Calculated properties

Crystal & Space group & Case & experiment & Functional & Remark & Result \\
\hline
AlGaNP & R3m, No. 160 & - & - & r2SCAN & - & formation energy -0.52 eV atom⁻¹ \\
GeSi2O6 & C222 & - & - & PBE+D3(BJ) & - & calculated electronic band gap 4.56 eV \\
Co$_{8}$Nb$_{3}$Ta & R3m, No. 160 & - & - & SevenNet-l3i5 (machine-learned potential) & - & Hill shear modulus 71.85 GPa; modulus of elasticity (Hill average) 194.9 GPa; elastic constant C$_{11}$ 335.0 GPa; elastic constant C$_{12}$ 183.0 GPa; elastic constant C$_{13}$ 167.9 GPa; elastic constant C$_{33}$ 326.8 GPa \\
Cr$_{2}$BaAs$_{2}$ & I4/mmm, No. 139 & - & - & SevenNet-l3i5 (machine-learned potential) & doubtful: it relaxed to a cell whose proportions differ from the given one's by over 8% & average volume per atom 22.3 Å3/atom \\
SnGeSe2 & Pmc21 & -0.75% biaxial strain in the (001) plane & - & rev-vdW-DF2 & - & hole conductivity effective mass (directional harmonic mean) 0.323 m_e; E$_{strain}$ 0.867 meV/atom; average in-plane normal stress (+ tensile, − compressive) -0.666 GPa \\
Pb$_{2}$CGe & P6$_{3}$mc, No. 186 & - & - & PBE+D3(BJ) & - & average volume per atom 25.5 Å3/atom \\
VCsAs$_{2}$Te$_{7}$ & C2, No. 5 & - & - & PBE & - & a-axis lattice constant 10.80 Å; b-axis length 11.72 Å; unit-cell parameter c 7.583 Å; calculated density 4.318 g/cm3; average nearest-neighbour interatomic distance 2.771 Å; β (conventional cell) 100.7 degrees \\
PtS & P4$_{2}$/mmc, No. 131 & under +3.6% shear between [110] and [001] & unstrained PtS (P42/mmc): optical gap = 0.8 eV (300 K, direct) & GW (G0W0@PBE) & - & calculated minimum direct band gap 1.317 eV \\
Si$_{2}$GeSn & P3m1, No. 156 & uniaxial strain ε = +1% along [0001] & - & MACE-MPA-0 (machine-learned potential) & - & average volume per atom 24.8 Å3/atom \\
AlB$_{7}$N$_{8}$ & Cm, No. 8 & - & - & r2SCAN+D3(BJ) & - & a-axis lattice constant 14.32 Å; b-axis length 2.557 Å; unit-cell parameter c 8.827 Å; calculated density 2.333 g/cm3; average nearest-neighbour interatomic distance 1.457 Å; β (conventional cell) 109.0 degrees \\
GaIn$_{3}$S$_{4}$ & P3m1, No. 156 & - & - & PBE+D3(BJ) & - & calculated density 4.490 g/cm3; average nearest-neighbour interatomic distance 2.489 Å; a-axis lattice constant 3.800 Å; unit-cell parameter c 16.04 Å; ⟨d$_{NN}$⟩ (S site, 3-fold coordination) 2.489 Å \\
alpha-GeS & - & - & volume = 20.48 Å³/atom (diffraction) & rev-vdW-DF2 & - & average volume per atom 20.8 Å3/atom \\
MoV$_{2}$TaO$_{6}$ & R3, No. 146 & - & - & CHGNet 0.3.0 (machine-learned potential) & doubtful: it relaxed to a cell whose proportions differ from the given one's by over 8% & average volume per atom 12.0 Å3/atom \\
Au$_{4}$Pd & C2/m, No. 12 & biaxial ε$_{∥}$ = -3%, (010) plane & - & PBEsol & doubtful: the k-mesh, or the interpolation on it, may be too coarse & average DOS within approximately ±0.2 eV of the Fermi level 0.283 states/eV per atom \\
GaAl$_{5}$N$_{6}$ & P31m, No. 157 & - & - & PBEsol & without LO-TO splitting & maximum zone-center phonon frequency (no LO-TO splitting) 723 cm-1 \\
Ga6AsSb5 & Cm & - & - & r2SCAN & - & ⟨d$_{NN}$⟩ (Ga site, 4-fold coordination) 2.624 Å \\
Sn$_{2}$AuCu$_{2}$Ag & I4mm, No. 107 & external pressure of 1.5 GPa & - & PBEsol & - & average DOS within approximately ±0.2 eV of the Fermi level 0.309 states/eV per atom \\
PtCoFe6 & R-3m & - & - & EAM (force field) & - & bulk modulus B 213 GPa \\
Ta$_{2}$O$_{5}$ & Pmmn, No. 59 & biaxial ε$_{∥}$ = +3%, (100) plane & unstrained Ta2O5 (phase not stated): density = 8.2 g/cm³ (printed as specific gravity) & PBEsol & - & a-axis lattice constant 3.758 Å; b-axis length 13.40 Å; unit-cell parameter c 3.984 Å; calculated density 7.313 g/cm3; average nearest-neighbour interatomic distance 1.896 Å; shortest Ta–neighbor distance in the first coordination shell 1.848 Å \\
TaW3S8 & Pmm2 & -2% biaxial strain in the (010) plane & - & r2SCAN+D3(BJ) & - & average DOS within approximately ±0.4 eV of the Fermi level 0.246 states/eV per atom; E$_{strain}$ 14.28 meV/atom; average in-plane normal stress (+ tensile, − compressive) -6.415 GPa \\
IrRuSe$_{4}$ & P2/m, No. 10 & - & - & LDA & - & average DOS within approximately ±0.2 eV of the Fermi level 1.068 states/eV per atom \\
GaSc$_{4}$N$_{5}$ & R$\bar{3}$m, No. 166 & - & - & PET-MAD-S 1.6 (machine-learned potential) & without LO-TO splitting & maximum zone-center phonon frequency (no LO-TO splitting) 694 cm-1 \\
MnFePd6 & Fm-3m & on the lattice of MnFeNi6 & - & PBEsol & - & average nearest-neighbour interatomic distance 2.480 Å; ⟨d$_{NN}$⟩ (Pd site, 12-fold coordination) 2.480 Å \\
SnZrSr$_{2}$O$_{6}$ & P4mm, No. 99 & - & - & MACE-MPA-0+D3(BJ) (machine-learned potential) & - & average volume per atom 14.1 Å3/atom \\
ScSi$_{2}$TaO$_{8}$ & I$\bar{4}$, No. 82 & - & - & MACE-MPA-0 (machine-learned potential) & - & average volume per atom 9.7 Å3/atom \\
Mo$_{4}$N$_{3}$ & I4/mmm, No. 139 & - & - & PET-OMat-S (machine-learned potential) & without LO-TO splitting & maximum zone-center phonon frequency (no LO-TO splitting) 575 cm-1 \\
Ti$_{7}$Hf$_{2}$ & Amm2, No. 38 & - & - & LDA & - & d$_{max}$ from Hf to its first coordination shell 3.071 Å \\
Y3In3AlGaN8 & Cm & - & - & PET-OMAD-S (machine-learned potential) & - & average volume per atom 12.3 Å3/atom \\
NbKO$_{3}$ & Pm$\bar{3}$m, No. 221 & external pressure of 6 GPa & NbKO3 (P4mm) at ambient pressure: volume = 12.98 Å³/atom (diffraction) & LDA & - & average volume per atom 12.1 Å3/atom \\
Ga$_{2}$BaAs$_{2}$ & P2$_{1}$/c, No. 14 & - & - & HSE03 & - & calculated electronic band gap 1.63 eV \\
ZrWC2 & P-6m2 & +1.2% uniaxial strain along [1-100] & - & PBEsol & - & average DOS within approximately ±0.2 eV of the Fermi level 0.643 states/eV per atom; mean Fermi velocity ⟨v$_{F}$⟩ 3.073 10⁵ m/s; E$_{strain}$ 2.048 meV/atom; uniaxial stress σ (positive in tension) 4.988 GPa \\
Ni$_{2}$GeSi & P2$_{1}$, No. 4 & - & - & PBE & - & average DOS within approximately ±0.2 eV of the Fermi level 0.389 states/eV per atom \\